compound  space group  system  method  remark  result  expt.
monoclinic SnHfZrPb<sub>3</sub>O<sub>9</sub>  #6  -  SCAN  doubtful: it includes the strain energy of another functional's geometry  E<sub>mix</sub> (ref. Pb<sub>3</sub>ZrSn<sub>2</sub>O<sub>9</sub> and Pb<sub>3</sub>ZrHf<sub>2</sub>O<sub>9</sub>, both Amm2) -4.183 meV/atom  -
β-gallium(II) selenide  #194  nanosheet, 3 layers  PBE+D4  -  VBM depth below vacuum 5.39 eV  GaSe (P-6m2): ionisation energy 5.4 eV (ultraviolet photoemission in ultrahigh vacuum)
monoclinic ZrHfGe<sub>2</sub>O<sub>8</sub>  #6  -  GGA-PBE  doubtful: it includes the strain energy of another functional's geometry  E<sub>mix</sub> (ref. HfGeO<sub>4</sub> and ZrGeO<sub>4</sub>, both Pmn21) -0.057 meV/atom  -
trigonal ZnMgO<sub>2</sub>  #156  (11-20) face, 4.9 Å film  PET-OMat-S (machine-learned potential)  -  surface energy 1.16 J/m2  -
monoclinic Al<sub>3</sub>InN<sub>4</sub>  #8  -  GGA-PBEsol  -  V/N 11.6 Å^3/atom  -
TiTaO4  I41md  -  GGA-PBEsol  -  V/N 11.1 Å^3/atom  -
hexagonal GaPtY  #189  -  SevenNet-l3i5 (machine-learned potential)  -  formation energy -1.10 eV atom⁻¹  -
orthorhombic NiPtSi<sub>2</sub>  #31  -  PET-OMat-S (machine-learned potential)  -  V/N 13.8 Å^3/atom  -
tetragonal CuIr  #123  Va<sub>Cu</sub> (q = 0), 32-atom cell, Cu-rich  GGA-PBEsol  -  E<sub>f</sub> 1.65 eV  -
Janus SnSSe  P3m1  sheet, 2 layers  PBE+rVV10L  doubtful  VBM depth below vacuum 6.36 eV  -
hexagonal Ti<sub>3</sub>C<sub>2</sub>Si  #194  N<sub>C</sub>, 25% N  optB88-vdW  -  electronic DOS in a window of about ±0.4 eV centered on the Fermi energy 0.360 states/eV per atom  -
orthorhombic NbLaPb<sub>2</sub>S<sub>5</sub>O  #25  -  MACE-MPA-0 (machine-learned potential)  doubtful: the cell and its end members may not have kept one structure  E<sub>mix</sub> (ref. Pb<sub>2</sub>LaNbO<sub>6</sub> and Pb<sub>2</sub>LaNbS<sub>6</sub>, both Pmm2) 0.620 meV/atom  -
quartz (silicon dioxide)  #154  (0001) face, 9.1 Å film  r²SCAN  -  VBM depth below vacuum 8.73 eV  SiO2 (amorphous): ionisation energy 9.4 eV
Ga3Te2Se  C2/m  -  LDA  -  V/N 27.7 Å^3/atom  -
BaSrCa8  P4/m  (110) surface, 6.2 Å film  GGA-PBEsol  doubtful  electronic DOS in a window of about ±0.2 eV centered on the Fermi energy 1.345 states/eV per atom  -
B1 vanadium monocarbide  -  (001) face, 16.6 Å film  GGA-PBEsol  -  electronic DOS in a window of about ±0.2 eV centered on the Fermi energy 0.567 states/eV per atom  -
rocksalt tantalum monocarbide  #225  (001) face, 8.9 Å film  GGA-PBEsol  -  WF 3.81 eV  work function 4.3 eV ((001) face, experiment quoted from Aizawa)
Pb2ZrTiO6  Pmm2  Bi substituting for Pb, 12.5% Bi  r²SCAN  doubtful: the moment doesn't fit the electron count, so bands are partly filled on this k-mesh  total spin magnetic moment of the cell 0.704 μB; maximum local spin moment 0.234 μB  -
C15 Pt<sub>2</sub>Sr  -  Va<sub>Pt</sub> (q = 0), 24-atom cell  optB88-vdW  -  electronic DOS in a window of about ±0.4 eV centered on the Fermi energy 0.527 states/eV per atom  -
cubic ZnAu<sub>3</sub>  #221  (111) face, 9.3 Å film  LDA  doubtful: it includes the strain energy of another functional's geometry  surface energy 1.29 J/m2  -
orthorhombic AgCa  #63  (010) face, 5.7 Å film  r²SCAN  doubtful: it includes the strain energy of another functional's geometry  surface energy 0.55 J/m2  -
orthorhombic ZrHf<sub>3</sub>  #44  -  PET-OMAD-S (machine-learned potential)  -  bulk modulus 95 GPa  -
MgPb3  P-6m2  (11-20) surface, 3.5 Å film  GGA-PBEsol  doubtful  electronic DOS in a window of about ±0.2 eV centered on the Fermi energy 0.649 states/eV per atom  -
Sc<sub>3</sub>BiSe<sub>2</sub>Te<sub>4</sub>  -  nanosheet  LDA  doubtful: it includes the strain energy of another functional's geometry  formation energy -1.01 eV atom⁻¹  -
monoclinic SnGeSTe  #8  (010) face, 4.2 Å film  GGA-PBE  -  mean NN distance 2.613 Å; height difference between the highest and lowest nuclei in the film 2.103 Å; minimum nearest-neighbour distance 2.489 Å  -
orthorhombic AlPt<sub>2</sub>Ti<sub>2</sub>As  #31  (100) face, 3.9 Å film  GGA-PBEsol  -  electronic DOS in a window of about ±0.2 eV centered on the Fermi energy 0.820 states/eV per atom  -
WC-type niobium mononitride  -  -  GGA-PBE  -  electronic DOS in a window of about ±0.2 eV centered on the Fermi energy 0.118 states/eV per atom  -
monoclinic thorium triselenide  #11  -  r²SCAN+D3(BJ)  doubtful  hole eff. mass (directional harmonic avg.) 1.292 m₀  -
1T-platinum ditelluride  -  (10-10) face, 14.0 Å film  GGA-PBEsol  -  electronic DOS in a window of about ±0.2 eV centered on the Fermi energy 0.392 states/eV per atom  -
HgZnSnSe3S  P1  -  PET-OMAD-S (machine-learned potential)  -  polycrystalline shear modulus in the Voigt-Reuss-Hill approximation 17.19 GPa; Young's modulus (Voigt–Reuss–Hill average) 43.17 GPa; highest zone-center phonon frequency of the computed cell 317.4 cm^-1; E<sub>mix</sub> (ref. HgZnSnS<sub>4</sub> and HgZnSnSe<sub>4</sub>, both I-4) 1.252 meV/atom; VRH Poisson's ratio 0.256; longitudinal wave velocity of the polycrystalline aggregate 2.965 km s⁻¹  -
hcp gold  #194  (0001) face, 12.2 Å film  revPBE+D3(BJ)  -  surface energy 1.70 J/m2  Au (fcc, Fm-3m): mean surface energy 1.4 J/m² (solid surface tension)
rhombohedral Ga<sub>2</sub>TeSe  #160  -  PBE+D3(BJ)  -  a-axis lattice constant 3.936 Å; lattice constant c 24.16 Å; volumetric mass density 5.317 g/cm^3; mean NN distance 2.512 Å; mean interlayer d-spacing 8.053 Å  -